Simulation summary

Crystal & Symmetry & System & observed & Functional & Remark & Top optical phonon [cm⁻¹] \\
\hline
PbSe$_{2}$ & No. 140 & biaxial ε$_{∥}$ = +0.75%, (001) plane & - & PET-MAD-S 1.6 (machine-learned potential) & without LO-TO splitting & 247 \\
Cl$_{4}$SSc$_{4}$Se$_{3}$ & No. 42 & - & - & r²SCAN+D3(BJ) & without LO-TO splitting & 330 \\
Al2Te5 & Cmc21 & +2% biaxial strain in the (001) plane & - & rVV10 & without LO-TO splitting & 353 \\
O$_{4}$SiSn & No. 65 & - & - & DFT (PBEsol) & without LO-TO splitting & 826 \\
LiInSSe & I212121 & +3% uniaxial strain along [100] & - & r²SCAN+D3(BJ) & without LO-TO splitting & 363 \\
AlInPb$_{2}$ & No. 123 & - & - & r2SCAN meta-GGA & without LO-TO splitting & 179 \\
SiV$_{5}$ & No. 166 & - & - & r2SCAN meta-GGA & doubtful: the cells may differ in a second way, such as a distortion that only some of them made, so their differences needn't come from the stated change; without LO-TO splitting & 531 \\
AgAuBa$_{2}$O$_{4}$ & No. 12 & applied [100]–[001] shear of +3.38% & - & DFT (PBEsol) & without LO-TO splitting & 558 \\
Cr$_{7}$V & No. 139 & - & - & r2SCAN meta-GGA & without LO-TO splitting & 357 \\
Cu$_{2}$Ga$_{2}$SeTe$_{3}$ & No. 5 & biaxial ε$_{∥}$ = -1.2%, (001) plane & - & DFT (PBEsol) & without LO-TO splitting & 229 \\
Fe2Co & I4/mmm & at 12 GPa & - & DFT (PBEsol) & without LO-TO splitting & 345 \\
CaB2GeO6 & R-3 & - & - & DFT-LDA & without LO-TO splitting & 1257 \\
Cd$_{2}$SSe & No. 141 & biaxial ε$_{∥}$ = +0.75%, (001) plane & - & CHGNet 0.3.0 (machine-learned potential) & without LO-TO splitting & 165 \\
Ag$_{4}$CaS$_{4}$Sr & No. 12 & - & - & HSE06 hybrid DFT & without LO-TO splitting & 267 \\
AlCaHfIr$_{2}$ & No. 119 & - & - & DFT (PBEsol) & without LO-TO splitting & 314 \\
HgMg$_{3}$O$_{4}$ & No. 115 & - & - & AM05 & without LO-TO splitting & 600 \\
BiFTe & No. 186 & biaxial ε$_{∥}$ = -1%, (0001) plane & - & PBE0-1/3+SOC & without LO-TO splitting & 223 \\
Al$_{2}$In$_{5}$P$_{7}$ & No. 160 & - & - & DFT (PBEsol) & without LO-TO splitting & 444 \\
AlNi$_{6}$Zr & No. 123 & at p = 16 GPa & - & DFT (PBEsol) & without LO-TO splitting & 381 \\
Al$_{3}$Co & No. 63 & - & - & DFT (PBEsol) & without LO-TO splitting & 424 \\
rock salt OSr & - & applied [001]–[110] shear of +1.2% & unstrained OSr (Fm-3m): highest zone-centre phonon 227 cm⁻¹ (infrared dielectric response) & WC & without LO-TO splitting & 221 \\
Ge$_{2}$Ti & No. 139 & in the WGe$_{2}$ lattice & - & DFT-LDA & without LO-TO splitting & 238 \\
Al$_{3}$CuIr & No. 107 & - & - & HSE06 hybrid DFT & without LO-TO splitting & 376 \\
Si$_{5}$Sn & No. 36 & - & - & DFT-LDA & without LO-TO splitting & 509 \\